Simulation summary

1T-titanium(IV) sulfide
functional: rev-vdW-DF2
atomic volume: 18.7 Å³/atom
measured: volume = 19.14 Å³/atom (diffraction)

tetragonal In2AlAs2Sb(100) surface (I-4m2, #119), 10.8 Å thick film
functional: DFT (PBEsol)
VBM depth below vacuum: 4.68 eV